LiEuPS4 (I41/acd): theory against experiment

Volume
- calculated, r2SCAN: 23.33 Å³/atom
- measured: 23.47 Å³/atom (diffraction)